vdW-DF predicts that Pd2AuTe6 (P-31m) (+1.2% biaxial strain in the (0001) plane) has an electronic density of states near the Fermi level (within about 0.2 eV) of 0.535 states/eV per atom. DFT (PBEsol) predicts that Co₂PtNi (P4/mmm) has a net magnetic moment μ of 1.15 Bohr magnetons per atom. In the lab, Pu4CeCo3 (I4/mcm) shows a volume of 19.37 Å³/atom (diffraction). DFT (PBEsol) predicts that Pu₄CeCo₃ (I4/mcm) (remark: doubtful) has a V/N of 18.5 A^3/atom. hybrid DFT (HSE06) gives Mo₂TiSe₃Te₃ (Cm) (remark: doubtful: it includes the strain energy of another functional's geometry) a formation energy per atom of -0.63 eV per atom. DFT (r2SCAN) predicts that AlGa₃P₂As₂ (R3m) has a V/N of 21.5 A^3/atom. DFT (PBEsol) gives CoPtCu₂Al₄ (P4mm) a formation energy per atom of -0.49 eV per atom. DFT (r2SCAN) gives Ti4Al2CN (P-31m) (at 5 GPa) an electronic density of states near the Fermi level (within about 0.4 eV) of 0.401 states/eV per atom. SevenNet-l3i5 (machine-learned potential) gives TaCr3Al2C2 (P3m1) a bulk modulus B of 169 GPa. DFT (LDA) gives WReTe₄ (Pmmn) an electronic density of states near the Fermi level (within about 0.4 eV) of 0.361 states/eV per atom. DFT (r2SCAN) gives Ta₈CoPd₃ (P4/mmm) an electronic density of states near the Fermi level (within about 0.4 eV) of 0.815 states/eV per atom. In the lab, unstrained CoGe (P213) shows a band gap of 0 eV (metallic, no gap). hybrid DFT (HSE06) gives cubic cobalt monogermanide ((001) in-plane biaxial strain of -3.6%, no out-of-plane cell relaxation) a theoretical band gap of 0.00 eV. DFT (PBEsol) gives MgSbF₅ (Immm) a bulk modulus B of 77 GPa. HSE06@PBE predicts that SnGeSi₄N₈ (Pm) (uniaxial strain ε = -0.5% along [100]) has a theoretical minimum direct band gap of 4.377 eV. When FeB (Cmcm) is measured, a = 2.951, b = 7.564, c = 2.953 Å (powder, X-ray diffraction, on the paper's own axes). When FeB (orthorhombic, Pnma) is measured, the density is 6.7 g/cm³. DFT (PBEsol) gives iron monoboride (Cmcm) (parallel spins) a cell length a of 2.840 Å, a unit-cell edge length b of 7.399 Å, a c-axis lattice parameter of 2.952 Å, a mass density of 7.139 g/cc and a nearest-neighbor distance averaged over all atoms of 1.964 Å. hybrid DFT (HSE06) predicts that ilmenite-type lithium niobate (uniaxial strain ε = +2.25% along [11̄00]) (remark: doubtful) has an electron band mass of 2.18 m_e. WC gives HgFeC₄N₄S₄ (I4̄) a net magnetic moment μ of 0.29 Bohr magnetons per atom. DFT (r2SCAN) gives ordered Hg₀.₆Zn₀.₄S (I4̄m2) (uniaxial strain ε = -0.5% along [001]) a V/N of 23.3 A^3/atom. hybrid DFT (HSE06) gives MgTiRh₄Zn₂ (P4/mmm) (+1.2% [100]/[001] shear strain) an electronic density of states near the Fermi level (within about 0.2 eV) of 0.291 states/eV per atom. DFT (r2SCAN) gives Hg₂Sn₂STe₃ (Pmmm) a formation energy per atom of -0.18 eV per atom. hybrid DFT (HSE06) gives CdScPS (R3m) (lattice parameters set to CdInPS values) a second-order elastic constant C33 of 101.9 GPa, a second-order elastic constant C44 of 11.83 GPa, a polycrystalline Poisson's ratio ν (Hill average) of 0.393, a longitudinal wave velocity of the polycrystalline aggregate of 4.823 km/s, a polycrystalline transverse sound velocity of 2.028 km/s and a θD from the mean sound velocity of 231.6 K. DFT (PBEsol) gives TiNb₃C₃ (R3m) a theoretical band gap of 0.00 eV. DFT (r2SCAN) predicts that CrCoGe (P6₃/mmc) has an electronic density of states near the Fermi level (within about 0.2 eV) of 0.540 states/eV per atom, a spin polarisation in the vicinity of the Fermi level of 29.97 % and a maximum spin magnetic moment on a single atom of 2.710 μB. DFT (LDA) gives a 2D slab of ordered GeS₁.₅Te₀.₅ (biaxial in-plane strain ε = +0.8%) a WF of 5.49 eV. N12 gives TaNbW4 (C2/m) an electronic density of states near the Fermi level (within about 0.2 eV) of 0.392 states/eV per atom.